| crystal | space group | system | method | average volume per atom [Å3/atom] | measured |
|---|---|---|---|---|---|
| VRu₅Co₄ | No. 123 | - | PET-OMat-S (machine-learned potential) | 12.8 | - |
| ZnSiO3 | C2/m | +1% uniaxial strain along [010] | GGA-PBE | 9.9 | unstrained ZnSiO3 (C2/c): volume = 11.05 Å³/atom (diffraction) |
| B₂NP | No. 156 | -1% uniaxial strain along [1-100] | GFN1-xTB (tight binding) | 8.9 | - |
| SnGeO4 | Cmmm | - | RPBE | 11.4 | - |
| PbZrO₃ | No. 221 | at 6 GPa | GGA-PBEsol | 13.8 | PbZrO3 (Pbam) at ambient pressure: volume = 14.27 Å³/atom (100 K, diffraction) |
| NaLaNi₄Si₂ | No. 187 | - | PET-OMat-S (machine-learned potential) | 17.4 | - |
| NbReS₂Te₂ | No. 31 | - | r²SCAN+D3(BJ) | 22.2 | - |
| Ba₃Ti₂SnO₉ | No. 65 | - | RPBE | 14.0 | - |
| r-BN | No. 160 | - | LDA | 8.7 | BN (F-43m): volume = 5.91 Å³/atom (diffraction) |
| Sc₂YN₃ | No. 164 | - | GGA-PBEsol | 12.2 | - |
| Pt2TaSi | Pmc21 | +0.75% uniaxial strain along [001] | PET-OMAD-S (machine-learned potential) | 15.4 | - |
| Ba₂Pd₇Hg₃O₁₄ | No. 12 | - | PET-OMAD-S (machine-learned potential) | 13.8 | volume = 13.79 Å³/atom (diffraction) |
| Sn4C3Ge | R3m | - | r²SCAN+rVV10 | 18.7 | - |
| Pt₃NiGe₂Si₂ | No. 6 | -0.8% biaxial strain in the (010) plane | GGA-PBE | 15.3 | - |
| smithsonite (ZnCO₃) | - | -1.2% uniaxial strain along [0001] | PET-MAD-S 1.6 (machine-learned potential) | 9.3 | unstrained ZnCO3 (R-3c): volume = 9.39 Å³/atom (diffraction) |
| ScMoAs₂ | No. 187 | at 7.5 GPa | PET-OMat-S (machine-learned potential) | 17.7 | - |